{"formula": "Ga₄N₃P", "sg": "P3m1", "xc": "r2SCAN", "theoretical electronic band gap [eV]": 0.0}
{"formula": "B1 BaO", "case": "+4.5% shear strain between [001] and [110]", "xc": "HSE06", "theoretical electronic band gap [eV]": 3.3, "expt.": "unstrained BaO (Fm-3m): band gap 4.2 eV (single crystal)"}
{"formula": "ordered Mg₀.₂₅Zn₀.₂₅Cd₀.₅Te₀.₇₅Se₀.₂₅", "sg": "Cm", "xc": "PBEsol", "theoretical electronic band gap [eV]": 0.7}
{"formula": "ordered GaP₀.₄As₀.₆", "sg": "Imm2", "xc": "r2SCAN", "theoretical electronic band gap [eV]": 1.5, "expt.": "GaP0.4As0.6 (alloy, F-43m): band gap 1.91 eV (300 K)"}
{"formula": "iridium nickel magnesium boride IrNi₂MgB", "sg": "P4/mmm", "xc": "r2SCAN", "theoretical electronic band gap [eV]": 0.0}
{"formula": "Sr3InO", "sg": "Pm-3m", "case": "+2% biaxial strain in the (001) plane, other dimensions held", "xc": "r2SCAN", "theoretical electronic band gap [eV]": 0.0}
{"formula": "ordered KCl₀.₅Br₀.₅", "sg": "R3̄m", "xc": "r2SCAN+rVV10", "theoretical electronic band gap [eV]": 5.2}
{"formula": "InAl₂BSb₄", "sg": "R3m", "xc": "HSE06", "theoretical electronic band gap [eV]": 0.0}